crystal; space group; case; functional; volume [Å³/atom]; experiment
NiMnPtPdCo₂Fe₂; R3m; -; MACE-MPA-0 (machine-learned potential); 12.9; -
VTiSi₄; P2/c; +1% axial strain in the [100] direction; r²SCAN; 13.3; -
ordered InAs₀.₅Sb₀.₅; C222; -1% axial strain in the [100] direction; LDA; 23.9; -
PtCrO₂; C2/m; +1% (010) biaxial strain; PBEsol; 10.8; -
Ca3Gd4Pt4Sn13; P4/m; -; PBE+U; 25.6; -
WMo3S5Se3; Cm; +2.4% biaxial strain in the (100) plane; MACE-MPA-0+D3(BJ) (machine-learned potential); 19.4; -
NiPtO₄; C2/m; -1% (100) biaxial strain; PBE+D3(BJ); 11.1; -
GeCO₄; F4̄3m; -; SevenNet-l3i5+D3(BJ) (machine-learned potential); 15.2; -
InBBi₂; R3m; -; PBEsol; 26.4; -
Ta₂La₃N₃O₄; I4̄m2; -; PET-OMAD-S (machine-learned potential); 14.0; -
Pt₉Mo; P6̄m2; -; PBEsol; 15.1; -
vacancy-ordered double perovskite PbCs₂Cl₆; Fm3̄m; +0.75% axial strain in the [111] direction; PBE; 35.4; unstrained PbCs2Cl6 (Fm-3m): volume = 31.39 Å³/atom (diffraction)
Ni₃AgCs₂F₁₂; R3̄m; -; PBE+U; 16.1; -
ZrSc₂As₂Se₂; Pmmm; -; LDA; 21.2; -
HfCo2; Fd-3m; at 9 GPa; PBE; 12.9; HfCo2 (Fd-3m) at ambient pressure: volume = 13.68 Å³/atom (diffraction)
ordered Ge₀.₁₂₅Si₀.₈₇₅; Amm2; +0.5% (100) biaxial strain; PET-MAD-S 1.6 (machine-learned potential); 20.6; -
CdPbSe2; P4mm; -; r2SCAN+rVV10; 27.6; -
Ti4Si3Ge; P2/m; -1.6% uniaxial strain along [001]; SevenNet-l3i5 (machine-learned potential); 15.0; -
delafossite ScAgO2; R-3m; -; PBE; 14.2; -
ScP; P63/mmc; -; PBEsol; 18.4; ScP (Fm-3m): volume = 18.74 Å³/atom (diffraction)
Fe5Co2Pd2Ni; Amm2; -; MACE-MPA-0 (machine-learned potential); 12.7; -
La₂AsN; P4/mmm; -; PBE; 24.7; -
Ni₃N; P6₃22; +2% (0001) biaxial strain; PET-OMat-S (machine-learned potential); 10.0; -
In4PSb3; P3m1; -1.6% biaxial strain in the (0001) plane; PBEsol; 31.5; -